Computed values

hybrid DFT (HSE06) predicts that an ultrathin sheet of CoAlCl6 [C2, monoclinic] (2-layer) has a calculated smallest valence-to-conduction band gap at the same k-point of 3.588 eV. optPBE-vdW predicts that VSiO3 [C2/c, monoclinic] (remark: not the ground state) has a calculated energy band gap of 0.35 eV. DFT (r2SCAN) predicts that the point defect In_{Mg} in Mg2Sc2Au3Zn [P-4m2, tetragonal] (1 in every 8 substituted) has an energy of substitution of 0.16 eV. HISS predicts that a neutral Ta-on-Ir antisite in Zr2Ta3Ir [P63/mmc] (36-atom cell) (remark: doubtful: the average over energy may be far from the value at the Fermi level itself, and can even change the other way) has a density of states N(E) averaged over approximately EF ± 0.4 eV of 0.442 states/eV per atom. DFT (r2SCAN) gives Y2PtAl [P4/mmm] a density of states N(E) averaged over approximately EF ± 0.2 eV of 0.376 states/eV per atom and a mean Fermi speed of 5.410 10⁵ m/s. DFT (r2SCAN) predicts that the (100) surface of SrGaP [Pnma] (10.8 Å film) has an E_surf of 0.99 J m-2. r²SCAN+D4 predicts that the neutral point defect V_{P} (next to 3 Al and 1 Ga) in ordered Ga0.125Al0.875P [P-42m, tetragonal] (vs. pure elements, 64 atoms/cell) has a defect formation enthalpy ΔHf of 4.57 eV. DFT (PBEsol) gives the point defect Zn_{Cr} in C11b Cr2Al [I4/mmm, tetragonal] (1 in every 18 substituted) a density of states N(E) averaged over approximately EF ± 0.4 eV of 0.745 states/eV per atom. sX-LDA predicts that ZnSnF6 (zinc hexafluorostannate) [R-3, rhombohedral] has a calculated energy band gap of 6.85 eV. hybrid DFT (HSE06) gives the (10-10) surface of SrIrRh2Ga4 [R-3m] (4.8 Å film) a density of states N(E) averaged over approximately EF ± 0.2 eV of 0.406 states/eV per atom. SevenNet-0+D3(BJ) (machine-learned potential) predicts that MgZnSiO4 [P2/m, monoclinic] has a polycrystalline shear modulus in the Voigt-Reuss-Hill approximation of 77.28 GPa, a Hill-averaged Young's modulus of 200.2 GPa, a maximum phonon frequency at Γ (simulation cell) of 830.6 cm^-1, a ν (Hill average) of 0.295, a longitudinal wave speed cL in a polycrystal of 7.455 km s⁻¹ and a shear sound speed (polycrystalline) of 4.018 km s⁻¹. DFT (PBEsol) gives the AuCu3-type YPd3 (111) surface (11.7 Å slab) an E_surf of 1.60 J m-2. DFT-LDA predicts that the Hg3STe2 (100) surface [Cmc21, orthorhombic] (13.4 Å slab) has an ionization potential (IP) of 5.31 eV. DFT (PBEsol) gives the NbRh2Zn (100) surface [I4/mmm, tetragonal] (8.1 Å slab) a vacuum work function of 4.60 eV. HSE12 predicts that the (110) surface of Zn2OS [I-42d] (8.7 Å film) has a calculated energy band gap of 3.28 eV. When ZnO0.5S0.5 (alloy) is measured, the band gap is 2.6 eV (film). DFT (PBEsol) gives a (100) film of Mn2Pt5Zn (about 8 Å thick ({110} on the underlying cubic axes), with Cr for the outermost Mn) a vacuum work function of 4.72 eV. PBEsol+DMFT predicts that FeCo2Ni [R3m, rhombohedral] has a calculated energy band gap of 0.00 eV. DD-RSH-CAM predicts that ordered Sc0.5Al0.5N [Pmc21, orthorhombic] has a calculated largest Eg near the Fermi energy of 3.471 eV and a calculated HOMO-LUMO gap of 3.471 eV. DFT (r2SCAN) predicts that the point defect Mg_{In} (next to 9 In) in CoIn8 [P31m, trigonal] (1 in every 24 substituted) has a unit cell dimension a of 7.783 Å, a c-axis lattice parameter of 3.994 Å, an average bond length at the dopant site (9 nearest neighbors) of 3.125 Å and a relative variation of the volume per atom of -0.432 %. PET-MAD-S 1.6 (machine-learned potential) predicts that the point defect Cd_{Al} in NbNi2Al [P63/mmc, hexagonal] (1 in every 8 substituted) has an energy of substitution of 1.96 eV. DFT (PBEsol) gives a neutral In-on-Sb antisite in Au4In2Sb [P21/m] (28-atom cell) a density of states N(E) averaged over approximately EF ± 0.4 eV of 0.373 states/eV per atom. DFT (PBEsol) predicts that a neutral Zr interstitial in Ba2ScZrO6 [Fm-3m] (30-atom cell) has a density of states N(E) averaged over approximately EF ± 0.4 eV of 0.104 states/eV per atom. MS-B86bl gives Au2Ag3 [C2/m, monoclinic] a density of states N(E) averaged over approximately EF ± 0.4 eV of 0.264 states/eV per atom. AM05 gives Ni4PdSn [P-1, triclinic] a density of states N(E) averaged over approximately EF ± 0.4 eV of 1.474 states/eV per atom. mBJ predicts that F substituting for O in tetragonal YOCl [P4/nmm] (1 in 8) has a calculated largest Eg near the Fermi energy of 5.592 eV and a calculated HOMO-LUMO gap of 0.000 eV. AM05 predicts that La2AsTe [P4/mmm, tetragonal] has a density of states N(E) averaged over approximately EF ± 0.2 eV of 0.406 states/eV per atom and a mean Fermi speed of 6.487 10⁵ m/s. hybrid DFT (HSE06) gives the (100) surface of Mg4ScSe5 [I4/mmm] (7.7 Å film) a calculated energy band gap of 0.00 eV. MN15 gives the point defect Bi_{Sc} in scheelite scandium vanadate (1 in every 8 substituted) a calculated largest Eg near the Fermi energy of 5.285 eV and a calculated HOMO-LUMO gap of 5.285 eV. Experimentally, undoped ScVO4 (I41/amd) has an optical gap of 3.49 eV (77 K, lowest band of the luminescence excitation spectrum). DFT-LDA predicts that the IrCo3Ni (11-20) surface [R3m, rhombohedral] (3.8 Å slab) has a density of states N(E) averaged over approximately EF ± 0.2 eV of 1.625 states/eV per atom, a spin polarization ratio near the Fermi energy of -46.36 % and a max. atomic spin moment ms of 1.907 μ_B. DFT (r2SCAN) gives SrBiO2Br [P21/m, monoclinic] a volume of 23.2 Å^3/atom. Experiment gives SrBiO2Br (Cmcm) a volume of 20.88 Å³/atom (diffraction). DFT-LDA predicts that the WSnS3Se (110) surface [Imm2, orthorhombic] (15.3 Å slab) has a density of states N(E) averaged over approximately EF ± 0.2 eV of 0.417 states/eV per atom. hybrid DFT (HSE06) predicts that a film with its surfaces parallel to the (100) planes of ordered Ba0.5Sr0.5Au2 (~7 Å thick ({11-20} of the parent hexagonal lattice)) has a density of states N(E) averaged over approximately EF ± 0.2 eV of 0.233 states/eV per atom.